Compound; Space group; System; experiment; Method; Computed band gap E_g [eV]
GeSb2SeTe3; R3m, no. 160; -; -; hybrid DFT (HSE06); 0.4
indium antimonide; -; (100)-cut slab, t ≈ 12 Å, outermost Sb atoms replaced with N; -; DFT (r2SCAN); 0.0
Na2TaNbO6; R3, no. 146; -; -; DFT (PBEsol); 4.2
ordered GaTe0.5Se0.5; R3m, no. 160; atomically thin sheet, 1L; GaTe0.5Se0.5 (alloy, monoclinic, C2/m): band gap = 1.8 eV (nanostructure, photoluminescence); HSE06@PBE; 2.0
NbWTe4; -; atomically thin sheet; -; DFT (PBE); 0.0
WSeTe; Pm, no. 6; atomically thin sheet, 1L; -; HSE06@PBE; 1.7
Ti4CN3(010) surface; C2/m, no. 12; 7.5 Å slab; -; DFT (r2SCAN); 0.0
ZnGeN2; R3m; (11-20) surface, 8.1 Å film; bulk ZnGeN2 (Pna21): band gap = 3.2 eV; hybrid DFT (HSE06); 1.3
Mg3H2Cl4; I4/mmm; -; -; HSE06@PBE; 5.0
MnNi2Al(110) surface; Fm-3m, no. 225; 4.0 Å slab; -; DFT (PBEsol); 0.0
TlTiPSe5; C2/m, no. 12; -; -; PBE0; 2.4
TiNbRu4Al2(10-10) surface; R-3m, no. 166; 6.3 Å slab; -; DFT (r2SCAN); 0.0
ordered PbS0.8Te0.2(11-20) surface; R-3m, no. 166; 6.5 Å slab; -; optB86b-vdW; 0.0
In9AlGa2Se12; P31m, no. 157; -; -; B3LYP; 1.6
wurtzite aluminum nitride(10-10) surface; P63mc, no. 186; 5.4 Å slab; bulk AlN (P63mc): band gap = 6.1 eV; HSE06@PBE; 3.7
ordered Si0.5Ge0.5(100) surface; Pnma, no. 62; 13.1-Å-thick slab passivated with hydrogen; Si0.5Ge0.5 (alloy, amorphous): optical gap = 1.43 eV (film, hydrogenated a-Si,Ge:H, about 50 at.% Ge, magnetron sputtered, Tauc plot); DFT (r2SCAN); 0.8
Sn2CdSeTe2; P21/m; (010) surface, 6.6 Å film; -; DFT-LDA; 0.5
Ga6As2PSb3; P31m, no. 157; -; -; hybrid DFT (HSE06); 0.0
ordered Ge0.2Si0.8(100) surface; C2/m, no. 12; 5.6-Å-thick slab passivated with hydrogen; Ge0.2Si0.8 (alloy, amorphous): optical gap = 1.62 eV (film, hydrogenated (a-Si1-xGex:H), glow discharge); HSE06@PBE; 2.6
C54 titanium disilicide(010) surface; -; 8.3 Å slab; bulk TiSi2 (Fddd): band gap = 0 eV (a metal, no gap); DFT (PBEsol); 0.0
1T-SnSSe; -; -; SnSSe (alloy, P-3m1): band gap = 1.59 eV (nanostructure, diffuse reflectance); DFT-LDA; 0.8
ordered Mg0.25Zn0.75O(010) surface; Cm, no. 8; 8.1 Å slab; Mg0.25Zn0.75O (alloy, wurtzite, P63mc): band gap = 3.8 eV (film, 300 K, optical absorption); DFT (PBEsol); 1.7
LuCuS2(11-20) surface; P3m1, no. 156; 7.6 Å slab; -; HSEsol; 2.7
Sn2S3Se; Cm; -; -; HSE06@PBE; 1.8
BaSrZrO4; Cmcm, no. 63; -; -; mBJ; 4.1
InI; Cmcm; (100) surface, 9.5 Å film; -; r2SCAN+D4; 2.0
β-germanium nitride(0001) surface; -; 7.8 Å slab; -; HSE06@PBE; 1.9
wurtzite-derived zinc silicon nitride(100) surface; -; 13.1 Å slab; -; HSE06@PBE; 3.5
MoReS4; Cc, no. 9; atomically thin sheet, 2 layers thick; -; DFT-LDA; 0.0
wurtzite copper hydride; -; -; -; HSE03; 1.4
HfMoCN(11-20) surface; P3m1, no. 156; 7.4 Å slab; -; DFT-LDA; 0.0
NaLiH4N2(010) surface; Fdd2, no. 43; 6.3 Å slab; -; DFT (PBEsol); 2.2